DFT results

When BaPb7Zn4S12 (No. 6) is calculated with LDA (remark: doubtful: it includes the strain energy of another functional's geometry), the ΔE_f is -0.76 eV/atom.
When ordered ZnS0.6Se0.4 (No. 160) ((10-10) in-plane biaxial strain of +3%, no out-of-plane cell relaxation) is calculated with LDA, the average distance from each atom to its closest neighbor is 2.373 angstrom, the shortest Se–X distance (X in the first shell) is 2.415 angstrom and the longest Se bond length in the first coordination shell is 2.476 angstrom.
When L21 Co2FeAl is calculated with revTPSS, the magnetization M is 1.25 μB per atom. When it is measured, the saturation moment per atom is 1.23 μB (L2_1).
We ran vdW-DF-cx on Pt6Si2Ge (P-6) (remark: doubtful: it includes the strain energy of another functional's geometry) and found that its ΔE_f is -0.52 eV/atom.
We ran rev-vdW-DF2 on germanium monosulfide (No. 63) and found that its lattice constant a is 3.866 angstrom, its unit-cell edge length b is 10.80 angstrom, its lattice constant c is 3.866 angstrom, its density is 4.307 g/cm^3, its average distance from each atom to its closest neighbor is 2.387 angstrom and its minimum distance from Ge to any other atom is 2.387 angstrom. Experimentally, GeS (amorphous) has a density of 3.31 g/cm³.
When K2MgO2 (No. 71) (lattice fixed to that of K2PdO2) is calculated with HSE06@PBE, the calculated E_g is 2.59 eV.
We ran PBE on Nd3Pr5CoAl3 (No. 186) and found that its atomic volume is 28.8 Å3/atom.
When In5AlP6 (No. 6) (biaxially strained by +2% in the (001) plane) is calculated with PBE, the electron effective mass is 0.05 m₀.
We ran PET-OMAD-S (machine-learned potential) on Al2B2N3Sb (No. 187) (remark: doubtful: it includes the strain energy of another functional's geometry) and found that its ΔE_f is 2.05 eV/atom.
When zinc oxide (No. 225) (lattice fixed to that of NiO) is calculated with SevenNet-l3i5 (machine-learned potential), the polycrystalline longitudinal elastic wave velocity v_l is 6.965 km/s, the shear sound speed (polycrystalline) is 3.323 km/s and the θ_D from the mean sound velocity is 526.9 K. When unstrained ZnO (P63mc) is measured, the longitudinal speed of sound is 6.4 km/s (300 K) and the transverse speed of sound is 2868 m/s (ceramic, conventionally sintered, extrapolated to zero porosity, ultrasonic velocity). When unstrained ZnO (wurtzite, P63mc) is measured, the Debye temperature is 416 K (extrapolated to 0 K).
We ran LAK on IrCu2 (No. 164) and found that its mean density of states in a window of roughly ±0.2 eV centred on E_F is 0.650 states/eV per atom.
We ran PBE on MnPdPt2 (No. 99) (lattice fixed to that of MnPdCo2) and found that its mean density of states in a window of roughly ±0.2 eV centred on E_F is 1.131 states/eV per atom, its spin polarization around the Fermi energy is -4.81 % and its maximum site-projected spin moment is 3.314 μ_B.
We ran PBE+D3(BJ) on cotunnite-type barium chloride and found that its atomic volume is 29.0 Å3/atom. When it is measured, the volume is 29.24 Å³/atom (diffraction).
We ran PET-MAD-S 1.6 (machine-learned potential) on CsW2N6 (No. 227) and found that its bulk modulus B_0 is 96 GPa.
We ran r²SCAN+D3(BJ) on WMoSSe3 (No. 156) and found that its atomic volume is 19.8 Å3/atom.
When HgZn7Se4S4 (Pm) (+1% biaxial strain in the (001) plane) is calculated with PBEsol, the electron effective mass is 0.11 m₀.